1. monoclinic Ge2As2S7 (space group No. 7): DFT-r2SCAN volume 30 Å³/atom
2. rhombohedral YSi8O (space group No. 166): DFT-r2SCAN volume 19 Å³/atom
3. HgZnSe2 (space group Pna21): DFT-r2SCAN volume 26 Å³/atom
4. orthorhombic PbBrF (lead bromide fluoride) (space group No. 62): DFT-r2SCAN volume 24 Å³/atom; vs measured: PbBrF (P4/nmm): volume = 22.10 Å³/atom (diffraction)
5. orthorhombic Nb5Ni2B5 (space group No. 63): DFT-r2SCAN volume 11 Å³/atom
6. cubic ThRu3B (space group No. 221): DFT-r2SCAN volume 15 Å³/atom
7. hexagonal Ni2Ge (dinickel germanide) (space group No. 189): DFT-r2SCAN volume 12 Å³/atom
8. LuGeAsTe4 (space group Pnma): DFT-r2SCAN volume 32 Å³/atom
9. triclinic (NO)(PF6) (nitrosyl hexafluorophosphate) (space group No. 1): r2SCAN+rVV10 volume 11 Å³/atom
10. hexagonal PdBi (space group No. 194): DFT-r2SCAN volume 23 Å³/atom; vs measured: volume = 22.04 Å³/atom (diffraction)
11. tetragonal AlTiSbO6 (space group No. 102): DFT-r2SCAN volume 10 Å³/atom
12. α-strontium carbodiimide: r2SCAN+rVV10 volume 16 Å³/atom; vs measured: SrCN2 (R-3m): volume = 17.12 Å³/atom (293 K, diffraction)
13. tetragonal ordered Ga0.2Al0.8As (space group No. 82): DFT-HSE06 volume 23 Å³/atom
14. tetragonal Ba3Mg2Cd4As6 (space group No. 139): HSE06+D3 volume 25 Å³/atom
15. rhombohedral ordered Mg0.5Zn0.5S (space group No. 160): DFT-r2SCAN volume 21 Å³/atom
16. CaPt3S4 (space group Pm-3n): r2SCAN+rVV10 volume 18 Å³/atom